Calculated properties

* half-Heusler MgCuSb (F-43m), +1.5% biaxial strain in the (001) plane: AM05 DOS within ~0.2 eV of E_F 0.146 states/eV per atom, strain energy per atom 3.390 meV atom⁻¹, mean in-plane normal stress in the tension-positive convention 1.679 GPa
* PbGeAs2, freestanding sheet: GGA-PBEsol (remark: doubtful) work function φ 4.03 eV
* zinc-blende cadmium sulfide: GGA-PBE mean atomic volume 26.2 A^3/atom; vs expt.: volume 24.81 Å³/atom (diffraction)
* Ge2SiN4 (Cc): HSE06@PBE calculated direct band gap 4.252 eV
* Ba2TiSnO6 (Fm-3m), -1.2% biaxial strain in the (001) plane: r2SCANh calculated energy gap 4.42 eV
* ZnAu2O4 (#141): GGA-PBEsol hole eff. mass (directional harmonic avg.) 1.736 mₑ, Voigt–Reuss–Hill shear modulus 26.34 GPa, isotropic Young's modulus in the Voigt–Reuss–Hill (VRH) scheme 71.15 GPa, elastic modulus C11 233.2 GPa, elastic modulus C12 110.1 GPa
* MoV3O8 (Cm): SevenNet-0 (machine-learned potential) (remark: without LO-TO splitting) highest-frequency Γ mode without LO–TO splitting 762 cm^-1
* CsAsBr4 (#65): DFT-LDA (remark: doubtful) effective mass of electrons 0.59 mₑ
* Au2Sc (#139): r²SCAN mean atomic volume 18.4 A^3/atom
* PdNi (#123), P4/mmm order with 22% unlike pairs: MEAM (force field) elastic modulus C44 84.60 GPa, polycrystalline Poisson's ratio ν (Hill average) 0.343, v_L (polycrystal) 5.109 km/s, shear sound speed (polycrystalline) 2.499 km/s, θ_D from elastic constants 355.9 K
* Cr4TaCN4 (#156): MACE-MPA-0 (machine-learned potential) lowest Γ-point phonon frequency excluding acoustic modes (imaginary reported as negative) 75.36 cm^-1
* GeSnS3Se (#156), -1.5% biaxial strain in the (0001) plane: PBE+D3(BJ) mean atomic volume 21.2 A^3/atom
* Mg3PbF8 (Pm-3m): rSCAN (remark: doubtful: it includes the strain energy of another functional's geometry) formation enthalpy -3.28 eV/atom
* Al2PSb (#156): revTPSS mean atomic volume 24.7 A^3/atom
* Ge3C (#156): DFT-LDA DOS within ~0.2 eV of E_F 0.156 states/eV per atom, Fermi-surface average of v_F 4.579 10⁵ m/s, Voigt–Reuss–Hill shear modulus 61.02 GPa, isotropic Young's modulus in the Voigt–Reuss–Hill (VRH) scheme 153.0 GPa, elastic modulus C11 168.9 GPa, elastic modulus C12 64.35 GPa
* InAlV2O8 (P-3m1): PBE+U maximum site-projected spin moment 0.000 Bohr magnetons